Simulation summary

Formula	Symmetry	Theory	Remark	Result	experimental value
NiPtCu2	No. 139	GGA-PBEsol	-	ρλ perpendicular to the c-axis 6.005 10⁻¹⁶ Ω m²; out-of-plane (c-axis) ρλ product 9.374 10⁻¹⁶ Ω m²; VRH Poisson's ratio 0.368; longitudinal wave speed cL in a polycrystal 4.750 km/s; speed of sound (shear waves, polycrystal) 2.171 km/s; θD from the mean sound velocity 317.4 K	-
otavite (cadmium carbonate)	-	GGA-PBEsol	-	me* 0.58 mₑ	-
B2NP	Amm2	DFT-LDA	without LO-TO splitting	highest phonon wavenumber at q = 0 (without LO–TO splitting) 1395 cm-1	-
rock-salt LiCl	Fm-3m	GGA-PBE	-	V/N 17.1 Å³/atom	volume 17.00 Å³/atom (diffraction)
WMoC2	No. 44	GGA-PBEsol	-	heat of formation -0.24 eV/atom	-
zincblende cadmium telluride	-	GGA-PBE	-	me* 0.05 mₑ	electron mass 0.11 m_e (density-of-states)
MoGe	P-6m2	GGA-PBEsol	-	elastic tensor component C13 186.0 GPa; elastic tensor component C33 335.6 GPa; elastic tensor component C44 184.6 GPa; VRH Poisson's ratio 0.286; longitudinal wave speed cL in a polycrystal 6.022 km/s; speed of sound (shear waves, polycrystal) 3.295 km/s	-
HfPd2	I4/mmm	PET-OMAD-S (machine-learned potential)	-	bulk modulus B 164 GPa	-